C3H5N5O2 (C2/c): calculated and measured properties

Volume. Calculations give 9.17 Å³/atom with r²SCAN+rVV10. Experiment gives 10.10 Å³/atom (296 K, diffraction).